rock-salt GeC in Fm-3m, +3% biaxial strain in the (001) plane, other dimensions held
functional: r²SCAN
mean nearest-neighbor separation: 2.174 Å
shortest C nearest-neighbour distance: 2.174 Å
distance from C to its farthest first-shell neighbor: 2.239 Å

ScYAlN$_{3}$ in #156
functional: MACE-MPA-0 (machine-learned potential)
lowest optical-branch frequency at the BZ center (negative for an imaginary mode): 130.8 cm⁻¹

PbFCl in #194
functional: PET-MAD-S 1.6 (machine-learned potential)
V/N: 21.2 Å^3/atom
experiment: PbFCl (P4/nmm): volume = 20.32 Å³/atom (diffraction)

alarsite (AlAsO$_{4}$), same cell size and shape as AlPO$_{4}$
functional: GGA-PBEsol
calculated energy band gap: 4.00 eV

WMo$_{3}$O$_{12}$ in #6
functional: rVV10
calculated energy band gap: 1.44 eV

GeSe in #216
functional: LDA
remark: doubtful: it includes the strain energy of another functional's geometry
energy relative to the rock-salt phase: 364.0 meV/atom

herzenbergite (SnS), +1% [001] uniaxial strain
functional: rev-vdW-DF2
distance from S to its farthest first-shell neighbor: 2.689 Å
average transverse strain: -0.314 %

Ti3SiO8 in C2/m
functional: GW (G0W0 from PBE)
calculated direct band gap: 2.893 eV